Calculated properties

| Crystal | Space group | System | Method | Remark | Result | experiment |
|---|---|---|---|---|---|---|
| CoNi3Ge2Si2 | Pm | - | PET-OMat-S (machine-learned potential) | - | ΔHf -0.37 eV per atom | - |
| hexagonal PbFCl | No. 194 | +0.5% uniaxial strain along [0001] | DFT-PBE | - | atomic volume 22.0 Å³ per atom | unstrained PbFCl (P4/nmm): volume 20.31 Å³/atom (diffraction) |
| beta-iron tetraphosphide | - | -3% biaxial strain in the (001) plane | DFT-PBEsol | - | calculated lowest direct band-gap energy E_dir 0.975 eV | unstrained FeP4 (monoclinic, P21/c): band gap 0.32 eV (300 K, thermal gap, twice the resistivity activation energy, resistivity vs temperature) |
| SiGeO4 | P21/c | +1.5% biaxial strain in the (001) plane | DFT (r2SCAN) | - | cell parameter a 5.181 Å; unit-cell edge length b 4.373 Å; c-axis lattice parameter 5.093 Å; ρ 5.219 g/cm^3; mean nearest-neighbor separation 1.785 Å; min. O–1NN distance 1.767 Å | - |
| SrAlGeH | P3m1 | - | RPBE | - | ΔHf -0.45 eV per atom | - |
| AgCu2Cl3 | I-4m2 | - | hybrid DFT (HSE06) | - | calculated band gap 2.07 eV | - |
| monoclinic GaY2BSb4 | No. 6 | - | optB88-vdW | - | density of states within about 0.2 eV of the Fermi energy 0.293 states/eV per atom | - |
| tetragonal Pb2TiFeO6 | No. 123 | - | DFT-PBE | - | calculated band gap 0.00 eV | - |
| rhombohedral Ti3HfCN3 | No. 160 | +2% biaxial strain in the (0001) plane, other dimensions held | PET-OMat-S (machine-learned potential) | - | E_strained − E_unstrained 15.33 meV/atom; ⟨σ∥⟩ (tension positive) 11.44 GPa | - |
| tetragonal Ba2ZrTiO6 | No. 123 | -1% biaxial strain in the (001) plane | DFT-PBE | - | E_strained − E_unstrained 3.027 meV/atom; ⟨σ∥⟩ (tension positive) -3.392 GPa | - |
| monoclinic RuRh | No. 10 | +2.25% biaxial strain in the (010) plane | PET-OMAD-S (machine-learned potential) | - | atomic volume 13.8 Å³ per atom | - |
| orthorhombic Rh2CoSi4 | No. 62 | - | DFT-PBE | - | calculated gap between occupied and unoccupied bands at the sampled k-points (may overestimate the band gap, reported as 0 below 0.1 eV) 0.00 eV | - |
| monoclinic Y2AlBN4 | No. 6 | - | PET-OMat-S (machine-learned potential) | - | ΔHf -1.16 eV per atom | - |
| tetragonal Pb3S2Te | No. 139 | - | r2SCAN+rVV10 | - | atomic volume 29.1 Å³ per atom | - |
| monoclinic ordered ZnS0.5Se0.5 | No. 8 | - | DFT-PBE | - | calculated band gap 1.72 eV | - |
| trigonal MoRhIr2 | No. 156 | - | MS2 | - | density of states within about 0.2 eV of the Fermi energy 0.868 states/eV per atom; mean carrier speed at the Fermi energy 4.543 10⁵ m/s | - |
| tetragonal Ti2CO2 | No. 119 | at 2 GPa | DFT-PBE | - | lowest optical phonon frequency at Γ (imaginary shown as negative) 166.1 cm-1 | - |
| orthorhombic ordered Sn0.5Ge0.5S | No. 26 | - | hybrid DFT (HSE06) | - | calculated lowest direct band-gap energy E_dir 1.934 eV | - |
| cubic ordered ZnTe0.75Se0.25 | No. 221 | - | DFT-PBE | - | ΔHf -0.20 eV per atom | - |
| tetragonal BaPbSn2O6 | No. 123 | - | DFT-PBE | - | ΔHf -1.77 eV per atom | - |
| trigonal InGaAlAs3 | No. 156 | - | HSEsol | - | calculated band gap 0.95 eV | - |
| defect chalcopyrite CdAl2Te4 | I-4 | -3% biaxial strain in the (001) plane | hybrid DFT (HSE06) | - | calculated lowest direct band-gap energy E_dir 2.772 eV | - |
| PbCdSeTe | R3m | - | PBE+D3(BJ) | - | ρ 6.195 g/cm^3; mean nearest-neighbor separation 2.809 Å; cell parameter a 4.516 Å; c-axis lattice parameter 23.96 Å | - |
| cubic InB3P4 | No. 215 | - | SCAN | doubtful: the gap is so narrow that the bands may be inverted | CBM effective mass 0.25 m_e | - |
| fluorite TiO2 | Fm-3m | at 7.5 GPa | DFT-PBEsol | - | calculated lowest direct band-gap energy E_dir 1.850 eV | TiO2 (anatase, I41/amd) at ambient pressure: smallest direct gap 3.5 eV |
| BiSbTe3 | - | atomically thin sheet | HSE06@PBE | - | VBM depth below vacuum 5.44 eV | - |
| tetragonal FeCo7 | No. 123 | +2.25% shear strain between [110] and [001] | DFT-PBE | - | mean nearest-neighbor separation 2.454 Å; min. Co–1NN distance 2.441 Å; maximum first-shell bond length around cobalt 2.596 Å | - |
| CaCl2 | R-3m | - | DFT (LDA) | - | CBM effective mass 0.89 m_e | - |
| tetragonal WSiC2 | No. 115 | - | PET-MAD-S 1.6 (machine-learned potential) | - | lowest optical phonon frequency at Γ (imaginary shown as negative) 205.3 cm-1 | - |
| cupric telluride (CuTe) | - | atomically thin sheet | DFT-PBEsol | - | density of states within about 0.2 eV of the Fermi energy 0.316 states/eV per atom | - |
| tetragonal Pb2HfTiO6 | No. 123 | - | DFT-PBE | - | atomic volume 13.5 Å³ per atom | - |
| cubic lanthanum disilicide (LaSi2) | No. 213 | - | DFT (r2SCAN) | - | density of states within about 0.4 eV of the Fermi energy 0.682 states/eV per atom | - |